trigonal SrZn₂P₂ (P3̄m1, no. 164); DFT (LDA); mh* (harmonic average over directions) 0.209 m_0
orthorhombic Sr₂CdAsSb (Cmc2₁, no. 36), biaxially strained by +1% in the (010) plane; DD-r2SCANH; calculated smallest valence-to-conduction band gap at the same k-point 1.124 eV
K2YBiS4 (P2/m), +2.25% uniaxial strain along [100], other dimensions held; DFT-HSE06; lowest zone-centre optic mode frequency (negative when imaginary) 44.48 1/cm
orthorhombic Sr₂CuZn (Amm2, no. 38); DFT-PBEsol; K0 28 GPa
tetragonal CaAg₅Si (P4/mmm, no. 123); DFT-HSE06; calculated bandgap 0.0 eV
monoclinic Ta₂O₅ (C2/m, no. 12); DFT-PBEsol (remark: doubtful: a label or description may not fit the structure that was computed); ΔEf -2.7 eV atom⁻¹; vs measured: Ta2O5 (phase not stated): formation enthalpy = -488.8 kcal/mol (298 K, combustion calorimetry)
monoclinic ordered In₀.₅Ga₀.₂₅Al₀.₂₅Se (C2, no. 5); GLLB-SC; calculated bandgap 2.1 eV
tetragonal Sr₂FeO₂F₂ (I4/mmm, no. 139), under uniaxial strain of -3.6% in the [110] direction; DFT-r2SCAN; a-axis length 3.942 Å; c 13.01 Å; density ρ 4.950 g/cm^3; average nearest-neighbor distance 2.254 Å; shortest F–neighbor distance in the first coordination shell 2.466 Å; longest F–X distance (X = first-shell neighbor) 2.847 Å
Hf3TiCN3 (P3m1); DFT-HSE06 (remark: doubtful: it includes the strain energy of another functional's geometry); ΔEf -1.5 eV atom⁻¹
Ga3B4P7 (I-4m2), at 1.5 GPa; DFT-HSE06; volume strain εV -1.150 %
rhombohedral Ba₂IrCu (R3m, no. 160), biaxially strained by -0.75% in the (0001) plane; DFT-HSE06; average volume per atom 35 Å³/atom
NiZrF6 (R-3m), on the lattice of PdZrF6; DFT-PBEsol; lowest zone-centre optic mode frequency (negative when imaginary) 96.33 1/cm
trigonal AgScS₂ (P3m1, no. 156); DFT-PBEsol; calculated bandgap 1.3 eV
rhombohedral ordered Mg₀.₂Cd₀.₂Zn₀.₆Te (R3m, no. 160); DD-RSH-CAM; calculated bandgap 2.3 eV
CaMg2Se3 (Immm); optB86b-vdW; calculated smallest valence-to-conduction band gap at the same k-point 2.228 eV
beta-MoSi2 (P6222), -2.4% biaxial strain in the (10-10) plane; DFT-PBEsol (remark: without LO-TO splitting); highest phonon wavenumber at q = 0 (without LO–TO splitting) 455 1/cm; vs measured: unstrained MoSi2 (I4/mmm): highest zone-centre phonon = 440 cm⁻¹ (Raman scattering)
triclinic H₂InBr₅ (P1, no. 1); rVV10; K0 10 GPa
rhombohedral Ba₃As₂O₈ (R3̄m, no. 166); DFT-r2SCAN; ΔEf -2.5 eV atom⁻¹; vs measured: formation enthalpy = -3421.7 kJ/mol (298.15 K)
tetragonal K₂MoOBr₅ (I4mm, no. 107); DFT-r2SCAN; calculated bandgap 1.4 eV
rhombohedral KAgF₆ (R3̄m, no. 166), external pressure of 1.5 GPa; DFT-r2SCAN; c 7.035 Å; density ρ 3.859 g/cm^3; average nearest-neighbor distance 2.000 Å; shortest Ag–neighbor distance in the first coordination shell 1.888 Å; longest Ag–X distance (X = first-shell neighbor) 1.888 Å
tetragonal ZrAlSe (P4/nmm, no. 129); SevenNet-0 (machine-learned potential); K0 84 GPa
rhombohedral ordered Mg₀.₂Cd₀.₄Zn₀.₄S (R3m, no. 160); DFT-r2SCAN; lowest zone-centre optic mode frequency (negative when imaginary) 32.92 1/cm; lattice thermal conductivity (κxx + κyy + κzz)/3 at 300 K 8.146 W m⁻¹ K⁻¹; κL perpendicular to c at 300 K 9.674 W m⁻¹ K⁻¹; average lattice thermal conductivity of the isotopically pure crystal at 300 K 8.447 W m⁻¹ K⁻¹
cubic ScHfMo₄ (F4̄3m, no. 216); DFT-r2SCAN; a-axis length 7.555 Å; density ρ 9.354 g/cm^3; average nearest-neighbor distance 2.822 Å; shortest Sc–neighbor distance in the first coordination shell 3.132 Å; longest Sc–X distance (X = first-shell neighbor) 3.271 Å
tetragonal MoRh₆Ga (P4/mmm, no. 123); DFT-r2SCAN; a-axis length 5.404 Å; c 3.805 Å; density ρ 11.71 g/cm^3; average nearest-neighbor distance 2.682 Å; mean bond length at the Rh site for 12-fold coordination 2.698 Å
tetragonal Mg₂AlSn (I4/mmm, no. 139); DFT-HSE06; Debye characteristic temperature from elastic data 275.1 K
trigonal In₄Bi (P3̄m1, no. 164); DFT-PBEsol (remark: without LO-TO splitting); highest phonon wavenumber at q = 0 (without LO–TO splitting) 118 1/cm
YZr2N3 (I4/mmm); DFT-PBEsol; phonon resistivity ρph perpendicular to c at T = 300 K 16.83 micro-ohm cm; phonon resistivity ρph parallel to c at T = 300 K 19.45 micro-ohm cm; total EPC strength λ 0.596; electron mean free path λ (300 K) 6.369 nm
TiTa4 (R-3m), -2.4% biaxial strain in the (0001) plane; DFT-HSE06; lowest zone-centre optic mode frequency (negative when imaginary) 83.04 1/cm
Au3Cu (Pm-3m), -3% uniaxial strain along [111]; WC; uniaxial stress (+ tensile, − compressive) -3.783 GPa
monoclinic La₃YIn₄S₁₂ (Pm, no. 6); vdW-DF2; calculated smallest valence-to-conduction band gap at the same k-point 1.466 eV
Ag7Pt (Fm-3m); PET-OMAD-S (machine-learned potential) (remark: without LO-TO splitting); highest phonon wavenumber at q = 0 (without LO–TO splitting) 187 1/cm
triclinic HfNb₃PtIn (P1, no. 1); PET-MAD-S 1.6 (machine-learned potential); average volume per atom 18 Å³/atom